Rb4BeAs2 [R-3m], on the lattice of Cs4BeAs2
functional: DD-PBE0+SOC
calculated Eg: 1.59 eV

titanium nickel arsenide TiNiAs [#194], on the lattice of HfNiAs
functional: DFT-HSE06
lowest zone-centre optic mode frequency (negative when imaginary): -50.26 cm^-1

molybdenum platinum oxide MoPtO4 [#109], on the lattice of MnPtO4
functional: DFT-r2SCAN
calculated Eg: 0.00 eV

CdTl4P4S [#160]
functional: HISS
V/N: 26.3 Å^3/atom

scandium nickel rhodium boride Sc2Ni5RhB4 [#65]
functional: PET-OMat-S (machine-learned potential)
G_VRH: 111.8 GPa
VRH-averaged elastic modulus E: 284.9 GPa
highest phonon frequency at q = 0 for the cell used in the calculation: 697.3 cm^-1
Poisson's ratio (Hill): 0.275
isotropic aggregate VP: 7.298 km s⁻¹
isotropic aggregate VS: 4.068 km s⁻¹

V6WMo intermetallic [#38]
functional: DFT-PBEsol
V/N: 13.6 Å^3/atom

Sn2GeSi [#25]
functional: PET-OMat-S (machine-learned potential)
compression modulus: 48 GPa

Sr3Sc2Ag2O5Se2 [I4/mmm]
functional: DFT-r2SCAN
formation energy from the elements: -2.64 eV atom⁻¹

magnesium zinc lead arsenide MgZnPb2As4 [#82]
functional: DFT-r2SCAN
cell length a: 6.040 Å
lattice parameter c: 12.25 Å
crystallographic density Dx: 5.975 g/cm^3
mean NN distance: 2.553 Å
shortest Mg–neighbor distance in the first coordination shell: 2.609 Å
longest Mg–X distance (X = first-shell neighbor): 2.609 Å

TiSnO4 [I-4m2], 1 + 1 superlattice
functional: PET-OMAD-S (machine-learned potential)
average κL at 300 K: 6.480 W/m·K
lattice thermal conductivity κ⊥ (normal to c) at 300 K: 8.368 W/m·K
c-axis κ_lat at 300 K: 2.706 W/m·K
isotropic average of the lattice thermal conductivity tensor at 300 K in the absence of isotopic disorder: 6.506 W/m·K

rubidium potassium zinc antimonide RbKZn2Sb2 [#164]
functional: revTPSS
hole effective mass mh* harmonically averaged over directions: 0.104 mₑ

CaLaPt4 intermetallic [#216]
functional: WC
calculated Eg: 0.00 eV

scandium bismuth silver selenide Sc3Bi2AgSe8 [#160]
functional: DFT (LDA)
remark: doubtful: it includes the strain energy of another functional's geometry
formation energy from the elements: -0.99 eV atom⁻¹

CrAg3Te4 [P-43m]
functional: DFT (LDA)
D(E) averaged from about 0.2 eV below to about 0.2 eV above EF: 0.440 states/eV per atom
spin polarisation in the vicinity of the Fermi level: 57.77 %
largest atomic spin magnetic moment: 2.186 μB

Ba2SeH2 [#139], on the lattice of Sr2SeH2
functional: SCAN0
calculated Eg: 3.85 eV

barium copper oxide Ba2CuO3 [#71], +0.75% biaxial strain in the (001) plane
functional: DFT-PBEsol
calculated Eg: 0.00 eV

VPd3 intermetallic [#221], +1.5% uniaxial strain along [111]
functional: DFT-HSE06
remark: not the ground state
D(E) averaged from about 0.2 eV below to about 0.2 eV above EF: 0.704 states/eV per atom
spin polarisation in the vicinity of the Fermi level: 34.63 %
largest atomic spin magnetic moment: 2.208 μB

PtAl intermetallic [#129]
functional: DFT-PBEsol
electrical resistivity at 300 K: 7.2 μΩ-cm
measured: PtAl (cubic chiral B20 (FeSi type), P213): resistivity 51 μΩ cm (single crystal, 300 K, electrical transport)

HfTiGe2O8 [#35]
functional: DFT-PBEsol
lowest zone-centre optic mode frequency (negative when imaginary): 66.25 cm^-1
average κL at 300 K: 6.418 W/m·K
isotropic average of the lattice thermal conductivity tensor at 300 K in the absence of isotopic disorder: 6.452 W/m·K

manganese iron germanide Mn2FeGe [#216]
functional: DFT-PBEsol
remark: doubtful
compression modulus: 225 GPa

IrAgCu2 intermetallic [#123], at 2.5 GPa
functional: PET-OMat-S (machine-learned potential)
remark: without LO-TO splitting
top zone-centre optical mode: 225 cm^-1

B2 CoHf [#221]
functional: DFT (LDA)
remark: not the ground state
formation energy from the elements: -0.45 eV atom⁻¹
measured: formation enthalpy -85.6 kJ/mol (298 K, direct synthesis calorimetry)

low cristobalite (SiO2), +2% biaxial strain in the (110) plane
functional: PET-MAD-S 1.6 (machine-learned potential)
V/N: 15.0 Å^3/atom
measured: unstrained SiO2 (P41212): volume 14.11 Å³/atom (10 K, diffraction)

magnesium lead selenide MgPbSe2 [#164]
functional: DFT-r2SCAN
formation energy from the elements: -0.99 eV atom⁻¹

titanium vanadium silicide Ti2VSi3 [#38], at 4 GPa
functional: PET-OMat-S (machine-learned potential)
lowest zone-centre optic mode frequency (negative when imaginary): 157.9 cm^-1

Ca3S2Se [Immm]
functional: DFT-r2SCAN
isotropic aggregate VS: 3.666 km s⁻¹
elastic Debye temperature θD: 417.3 K

K2CsI2Br [#71]
functional: PET-OMat-S (machine-learned potential)
V/N: 47.8 Å^3/atom

Zr2CoNi intermetallic [#11], at 8 GPa
functional: DFT-HSE06
D(E) averaged from about 0.2 eV below to about 0.2 eV above EF: 0.591 states/eV per atom

Ga2AlN2As [#156]
functional: DFT-r2SCAN
formation energy from the elements: -0.50 eV atom⁻¹

cadmium sulfide CdS [#160], +2.25% biaxial strain in the (0001) plane
functional: MACE-MPA-0 (machine-learned potential)
V/N: 27.0 Å^3/atom
measured: unstrained CdS (F-43m): volume 24.81 Å³/atom (diffraction)

Mg2Y3Ag intermetallic [#123]
functional: optB88-vdW
D(E) averaged from about 0.2 eV below to about 0.2 eV above EF: 1.037 states/eV per atom

Pb5STe4 [#160]
functional: r2SCAN+rVV10
electron effective mass: 0.36 mₑ